DFT results

According to r2SCAN, V2W in P-3m1 has a mean density of states in a window of roughly ±0.2 eV centred on EF of 1.200 states/eV per atom, a mean Fermi speed of 3.360 10⁵ m/s, an unscreened plasma energy averaged over polarisation directions of 6.242 eV, a basal-plane Drude plasma energy ħω_p of 6.343 eV, a bare c-axis plasma frequency ωp,c of 6.037 eV and a mean ρ0 × λ over crystal directions of 5.751 10⁻¹⁶ Ω m².
According to r2SCAN, Li2CaMgBr5Cl in P1 has a mean electronic dielectric constant ε∞ of 3.120 and a direction-averaged n(0) of 1.766.
According to r²SCAN+D4, LaLuCu2O2Se2 in P4mm, #99 (-2% equibiaxial strain in (100)) has a cell volume per atom of 16.3 Å3/atom.
At the rVV10 level, As3S3O2 in I4/mmm, #139 shows a cell volume per atom of 17.0 Å3/atom.
According to SOGGA11, ScZr3C in Pm-3m, #221 (same cell size and shape as ScZr3O) (remark: without LO-TO splitting) has a highest-frequency Γ mode without LO–TO splitting of 528 1/cm.
At the r2SCAN level, BaCoIrO6 in P312, #149 shows a highest Γ-point phonon frequency of the simulation cell of 731.6 1/cm and a ΔH_mix relative to BaIr2O6 (P-31m) and BaCo2O6 (P-31m) of -57.73 meV/atom.
According to r2SCAN, Sr2SeS5 in P1, #1 has a formation energy per atom of -1.22 eV atom⁻¹.
At the PBEsol level, Ta2W3Ni in R-3m, #166 shows a formation energy per atom of 0.05 eV atom⁻¹.
At the HSE06 level, Pb7SnS8 in Fm-3m, #225 shows an electron effective mass m* of 0.15 m_e.
At the HISS level, TlPbFCl2 in P2_1/m, #11 shows a calculated band gap of 4.40 eV.
At the PBEsol level, Mo7Al in Cmmm, #65 shows a density of 9.557 g cm⁻³, an average nearest-neighbor distance of 2.681 Å, a cell length a of 6.315 Å, a unit cell dimension b of 8.755 Å, a cell length c of 4.391 Å and an avg. 1NN shell distance (Mo site) of 2.815 Å.
According to PET-OMAD-S (machine-learned potential), B2 cesium iodide (pressurized to 0.5 GPa) (remark: without LO-TO splitting) has a highest-frequency Γ mode without LO–TO splitting of 61 1/cm. As measured, CsI (Pm-3m) at ambient pressure has a highest zone-centre phonon of 63.71 cm⁻¹ (measured phonon dispersion).